Computed values

With MACE-MPA-0 (machine-learned potential), we obtain for GeSiO4 [Cc] a volume of 16.4 Å³ per atom. Calculations on In2NP [Cm] with PET-OMAD-S (machine-learned potential) yield a volume of 20.0 Å³ per atom. Calculations on Pb2HfTiO6 [P4/mmm] with MACE-MPA-0 (machine-learned potential) yield a volume of 13.5 Å³ per atom. With PBEsol, we obtain for Ge2SeTe [R-3m] a computed smallest direct gap of 0.301 eV. With PBE+D4, we obtain for In2AlNSb2 [P3m1] an energy of formation of 0.06 eV per atom. Calculations on MgCd3 [Pm-3m] with r2SCAN yield a density of states within about 0.2 eV of the Fermi level of 0.351 states/eV per atom and a mean Fermi velocity of 12.81 10⁵ m/s. With PBEsol, we obtain for CoCu3 [R-3m] ((11-20) biaxial strain, ε_∥ = -4.5%, ε_⊥ = 0) a net moment of 0.32 μB per atom. With PBE, we obtain for sillimanite (Al2SiO5) [Pnma] a density of 3.132 g/cm³, a mean distance to the nearest neighbour of 1.692 Å, a lattice constant a of 7.788 Å, a lattice constant b of 5.821 Å, a lattice constant c of 7.580 Å and a mean distance from the Al site to its first shell of neighbours of 1.873 Å. Experiment gives it a density of 3.2 g/cm³ (sillimanite, approximate) and a = 7.681, b = 5.777, c = 7.488 Å (298 K, diffraction, on the paper's own axes). With SevenNet-l3i5 (machine-learned potential), we obtain for BaCa4Si3 [P4/mmm] (remark: without LO-TO splitting) a top optical phonon of 331 cm⁻¹. With PET-OMat-S (machine-learned potential), we obtain for Ga3NPAs [P3m1] (+2.4% isotropic strain within the (11-20) plane) an energy relative to the unstrained cell of 10.18 meV/atom and a mean in-plane stress, positive in tension of 3.392 GPa. Calculations on HfTiO4 [P-421m] (uniaxial strain ε = -1% along [100]) with PBE yield a lattice constant c of 6.208 Å, a density of 6.898 g/cm³, a mean distance to the nearest neighbour of 1.986 Å, a shortest distance from O to its first shell of neighbours of 1.951 Å, a longest distance from O to its first shell of neighbours of 2.092 Å and a mean transverse strain of 0.354 %. Measurements on unstrained HfTiO4 (Pbcn) find a density of 7.21 g/cm³. With SevenNet-l3i5+D3(BJ) (machine-learned potential), we obtain for MgCdZn3O5 [R3m] a lowest optical phonon at the zone centre (negative if imaginary) of 38.19 cm⁻¹.